{"formula": "Ni2CuPb", "sg": "#156", "xc": "LDA", "theoretical band-gap energy [eV]": 0.00}
{"formula": "Hf8O13", "sg": "#148", "case": "(10-10)-plane biaxial strain: -0.8%", "xc": "LAK", "theoretical band-gap energy [eV]": 0.89}
{"formula": "Mo4IrPt3", "sg": "#25", "case": "(001)-plane biaxial strain: -1.5%", "xc": "LDA", "theoretical band-gap energy [eV]": 0.00}
{"formula": "Sc5AlN6", "sg": "#156", "case": "cell parameters taken from In5AlN6", "xc": "HSE06", "theoretical band-gap energy [eV]": 4.09}
{"formula": "Hf3Zr4Pb", "sg": "Pmm2", "xc": "LDA", "theoretical band-gap energy [eV]": 0.00}
{"formula": "Ga2AlN2P", "sg": "P3m1", "case": "+1.5% biaxial strain in the (0001) plane", "xc": "r2SCAN", "theoretical band-gap energy [eV]": 0.00}
{"formula": "Pb2WO5", "sg": "#62", "xc": "PBE", "theoretical band-gap energy [eV]": 1.71, "experiment": "Pb2WO5 (C2/m): band gap = 3.9 eV (powder, UV/Vis reflectance absorption edge)"}
{"formula": "YTaBr7Cl", "sg": "#1", "case": "(100)-plane biaxial strain: -2.4%", "xc": "HSE06", "theoretical band-gap energy [eV]": 2.43}
{"formula": "CsInCl4", "sg": "#137", "xc": "HSE06@PBE", "theoretical band-gap energy [eV]": 5.23}
{"formula": "HfZrSi2O8", "sg": "P2", "case": "on the lattice of HfTiSi2O8", "xc": "PBE0", "theoretical band-gap energy [eV]": 6.19}
{"formula": "Ba2HgGa2O6", "sg": "R-3m", "xc": "HSE06@PBE", "theoretical band-gap energy [eV]": 2.14}
{"formula": "Ge3N4", "sg": "I-43d", "xc": "HSE06@PBE", "theoretical band-gap energy [eV]": 3.34}
{"formula": "Hg7S5Se2", "sg": "#119", "xc": "HSE06", "theoretical band-gap energy [eV]": 0.20}
{"formula": "HgZnTe2", "sg": "#160", "case": "+3.6% equibiaxial strain in (11-20), other strain components zero", "xc": "mBJ", "theoretical band-gap energy [eV]": 0.47}
{"formula": "CuSbS2", "sg": "Pnma", "case": "+1% uniaxial strain along [001], other dimensions held", "xc": "RPBE", "theoretical band-gap energy [eV]": 0.84, "experiment": "CuSbS2 (Pnma): optical gap = 1.5 eV (surface oxidised to antimony oxide, optical measurements)"}
{"formula": "anatase TiO2", "sg": "#141", "case": "(001)-plane biaxial strain: -1.5%", "xc": "LDA (VWN)", "theoretical band-gap energy [eV]": 2.20, "experiment": "unstrained TiO2 (anatase, I41/amd): band gap = 3.2 eV"}
{"formula": "VSnSe4", "case": "sheet", "xc": "revPBE", "theoretical band-gap energy [eV]": 0.00}
{"formula": "TaNb3V2C3", "sg": "Cm", "xc": "PBE", "theoretical band-gap energy [eV]": 0.00}
{"formula": "HfSiO4", "sg": "#65", "xc": "GW (G0W0@PBE)", "theoretical band-gap energy [eV]": 3.84, "experiment": "HfSiO4 (amorphous): band gap = 6.0 eV"}
{"formula": "SnGeSi2O8", "sg": "#12", "xc": "PBEsol", "theoretical band-gap energy [eV]": 2.53}
{"formula": "CdSc2O4", "sg": "I-4", "xc": "r2SCAN", "theoretical band-gap energy [eV]": 3.28}
{"formula": "ZrTaSnSe6", "sg": "#156", "case": "at 4 GPa", "xc": "PBE+D3(BJ)", "theoretical band-gap energy [eV]": 0.00}
{"formula": "CoPd", "sg": "#12", "case": "(100)-plane biaxial strain: -0.5%", "xc": "PBE", "theoretical band-gap energy [eV]": 0.00, "experiment": "unstrained Pd0.5Co0.5 (alloy): band gap = 0 eV (metallic, no gap)"}
{"formula": "KF", "sg": "Fm-3m", "case": "+1.2% biaxial strain in the (111) plane", "xc": "PBE", "theoretical band-gap energy [eV]": 5.86, "experiment": "unstrained KF (Fm-3m): band gap = 10.8 eV"}